Compound & Symmetry & Case & Theory & Remark & Result & expt. \\
\hline
ordered Sc0.4Ga0.4Al0.2N & R3m & - & MACE-MPA-0 (machine-learned potential) & - & incompressibility 215 GPa & - \\
NiAg2 & I4/mmm & - & MACE-MPA-0 (machine-learned potential) & - & G_VRH 37.36 GPa; Young's modulus (Voigt–Reuss–Hill average) 99.86 GPa; C11 165.7 GPa; C12 56.94 GPa; C13 90.15 GPa; C33 113.8 GPa & - \\
ordered Sn0.5Ge0.5Se0.75Te0.25 & Pm & - & GW (G0W0@PBE) & - & calculated E_g^dir 0.824 eV & - \\
HfSn3S8 & - & sheet, +2% biaxial strain in its plane & DFT (r2SCAN) & - & ionization energy 7.20 eV & - \\
Hg3Te2S & P-3m1 & - & DFT (PBEsol) & doubtful & average DOS within approximately ±0.2 eV of the Fermi level 0.456 states/eV per atom & - \\
Co2FeSi & Fm-3m & - & DFT (r2SCAN) & doubtful & average DOS within approximately ±0.2 eV of the Fermi level 0.170 states/eV per atom; spin polarization ratio near the Fermi energy 68.34 % & - \\
TiGe3O8 & C2/m & +1% biaxial strain in the (010) plane & DFT (r2SCAN) & - & a-axis length 9.003 Å; b 5.779 Å; unit cell dimension c 4.506 Å; crystallographic density D_x 5.578 g/cm3; average nearest-neighbor distance 1.891 Å; shortest center-to-vertex distance in the O coordination polyhedron 1.875 Å & - \\
Hg3SSe2 & I-4m2 & - & DFT (PBEsol) & - & crystallographic density D_x 7.877 g/cm3; average nearest-neighbor distance 2.610 Å; a-axis length 4.289 Å; unit cell dimension c 18.14 Å; average Hg-site bond length (4 nearest neighbors) 2.625 Å & - \\
Sn6SSe3Te2 & C2/m & +2.4% biaxial strain in the (001) plane, other dimensions held & PET-OMat-S (machine-learned potential) & - & E_strain 9.793 meV per atom; mean in-plane normal stress in the tension-positive convention 2.133 GPa & - \\
MgZn3O4 & Pm & - & GW (G0W0@PBE) & - & calculated E_g^dir 2.423 eV & MgZn3O4 (alloy, P63mc): band gap 3.83 eV (film, optical absorption) \\
Fe3Co2Ni & P4/mmm & -1.5% biaxial strain in the (001) plane & DFT (PBE) & - & calculated bandgap energy 0.00 eV & - \\
ordered Hf0.4Zr0.6S2 & I4/mmm & - & DFT (PBE) & - & average DOS within approximately ±0.4 eV of the Fermi level 0.210 states/eV per atom & - \\
wurtzite ZnS & P63mc & - & AM05 & - & volume per atom 19.4 A^3/atom & volume 19.81 Å³/atom (diffraction) \\
LiAlTi2O6 & Pmm2 & - & DFT (PBE) & doubtful: the cells may differ in a second way, such as a distortion that only some of them made, so their differences needn't come from the stated change & average nearest-neighbor distance 1.797 Å; average Ti-site bond length (5 nearest neighbors) 2.120 Å & - \\
ordered Cd0.5Mg0.5S0.75Te0.25 & P3m1 & - & DFT (PBE) & - & crystallographic density D_x 3.854 g/cm3; average nearest-neighbor distance 2.537 Å; a-axis length 4.238 Å; unit cell dimension c 13.78 Å; average Mg-site bond length (4 nearest neighbors) 2.515 Å & - \\
InTe & Fm-3m & +1% biaxial strain in the (001) plane & DFT (r2SCAN) & - & average DOS within approximately ±0.2 eV of the Fermi level 0.474 states/eV per atom; E_strain 1.226 meV per atom; mean in-plane normal stress in the tension-positive convention 0.636 GPa & - \\
Ta2O5 & Cmmm & +1% biaxial strain in the (100) plane & DFT (PBE) & without LO-TO splitting & ω_max(Γ) 817 1/cm & - \\
Ba3Ti2SnO9 & Pmm2 & - & revTPSS & doubtful: it includes the strain energy of another functional's geometry & enthalpy of formation -2.88 eV/atom & - \\
MnVAsSb & P3m1 & at 2 GPa & PET-OMat-S (machine-learned potential) & - & volume per atom 17.7 A^3/atom & - \\
GeBiGaTe4 & P2 & - & DFT (PBE) & - & crystallographic density D_x 6.010 g/cm3; average nearest-neighbor distance 2.778 Å; a-axis length 7.063 Å; b 9.746 Å; unit cell dimension c 7.175 Å; interaxial angle β in the conventional cell 105.4 degrees & - \\
ZrSiN2O & Cc & - & DFT (r2SCAN) & - & average electron effective mass 2.29 mₑ & - \\
Au5Pd3Sn8 & P-3m1 & - & DFT (PBEsol) & - & average DOS within approximately ±0.4 eV of the Fermi level 0.378 states/eV per atom & - \\
ZrNb5N6 & Cmmm & at 3 GPa & DFT (r2SCAN) & - & first-shell N bond distance (max.) 2.329 Å; volume change -0.983 % & - \\
SiBr4 & P21/c & +0.5% biaxial strain in the (100) plane & rev-vdW-DF2 & - & volume per atom 32.9 A^3/atom & unstrained SiBr4 (P21/c): volume 33.91 Å³/atom (147 K, diffraction) \\